HSE06+D3(BJ) gives monoclinic AgAuS2 (silver gold sulfide) (space group C2/m) (+2% [100] uniaxial strain) (remark: doubtful) a calculated smallest direct gap of 1.746 eV. r2SCAN gives Na3Li3TePo2 (space group Imm2) a calculated smallest direct gap of 2.369 eV. HSE06 gives Rb4Au4Se2TeS (space group Imm2) (at 4 GPa) a calculated smallest direct gap of 3.013 eV. r2SCAN predicts that cubic V4Co4SiGe3 (space group P-43m) has a calculated smallest direct gap of 1.194 eV. HSE06 gives monoclinic ordered Sn0.25Si0.75 (space group Cm) (constrained to the GeSi3 lattice) a calculated smallest direct gap of 0.851 eV. HSE06 gives In3GaSbAs3 (space group Amm2) a calculated smallest direct gap of 0.327 eV, a hole mass (harmonic mean over directions) of 0.059 m_e, a shear modulus (Hill average) of 30.96 GPa, a Young's modulus (Hill average) of 78.54 GPa, a Poisson's ratio (Hill average) of 0.268 and a Vickers hardness (empirical estimate) of 4.676 GPa. HSE06 gives AlAs (aluminum arsenide) ((001) in-plane biaxial strain of -1.5%) a calculated smallest direct gap of 2.968 eV. When unstrained AlAs (F-43m) is measured, the smallest direct gap is 2.9 eV (300 K). r2SCAN gives rhombohedral Hg2AlBiO6 (mercury aluminum bismuth oxide) (space group R3) a calculated smallest direct gap of 0.352 eV. DD-RSH-CAM gives Ge3SnO6 (space group R-3) a calculated smallest direct gap of 3.538 eV. r²SCANh gives rhombohedral BaSnS3 (barium tin sulfide) (space group R-3c) a calculated smallest direct gap of 0.955 eV. PBEsol0 gives orthorhombic BaSi2 (space group Pnma) a calculated smallest direct gap of 2.083 eV. In experiments on BaSi2 (Pnma), the smallest direct gap is 1.39 eV (film, 500 nm, 295 K, direct absorption edge from photocurrent spectrum). PBEsol gives RbLi2As (space group Fm-3m) a calculated smallest direct gap of 1.403 eV. HSE06 predicts that orthorhombic InGa3As2Sb2 (space group Amm2) (under 8 GPa) has a calculated smallest direct gap of 0.555 eV. r2SCAN predicts that tetragonal Be2CuInTe4 (beryllium copper indium telluride) (space group I-42m) (constrained to the Be2CuGaTe4 lattice) has a calculated smallest direct gap of 1.665 eV. v2-sregTM predicts that iridarsenite (IrAs2) (space group P21/c) has a calculated smallest direct gap of 1.097 eV. r2SCAN predicts that TlSe-type In0.5Ga0.5Te ((110) in-plane biaxial strain of +1%) (remark: doubtful: the gap is so narrow that the bands may be crossed or inverted) has a calculated smallest direct gap of 0.124 eV. DD-r²SCANH gives monoclinic P4O2S2TeSe (space group Cm) a calculated smallest direct gap of 1.679 eV. DD-RSH-CAM predicts that akimotoite (MgSiO3) (+4.5% shear deformation between [11-20] and [0001]) has a calculated smallest direct gap of 10.47 eV. When unstrained MgSiO3 (enstatite, Pbca) is measured, the band gap is 8.8 eV (300 K, normal-incidence specular reflectance). HSE06 predicts that tetragonal ZrTiPt2Si2 (zirconium titanium platinum silicide) (space group P-4m2) ((001) in-plane biaxial strain of -4.5%) has a calculated smallest direct gap of 1.505 eV. evGW0@r²SCAN gives tetragonal Ba2BeN2 (barium beryllium nitride) (space group I4/mmm) (-0.75% [100] uniaxial strain) a calculated smallest direct gap of 1.747 eV. HSE06 predicts that tetragonal AlB4N5 (space group I-4) (under 6 GPa) has a calculated smallest direct gap of 6.181 eV. HSE06 gives ZnSiSe3 (space group R-3) a calculated smallest direct gap of 1.839 eV, a hole mass (harmonic mean over directions) of 0.362 m_e, a shear modulus (Hill average) of 15.27 GPa, a Young's modulus (Hill average) of 38.89 GPa, an elastic constant C11 of 149.2 GPa and an elastic constant C12 of 56.45 GPa. r²SCAN+rVV10 gives tetragonal SrLa2S2F4 (space group I4/mmm) ((001) in-plane biaxial strain of -1%) a calculated smallest direct gap of 2.124 eV. HSE06 predicts that Sn2GeSi (space group P-4m2) (at 8 GPa) has a calculated smallest direct gap of 0.908 eV.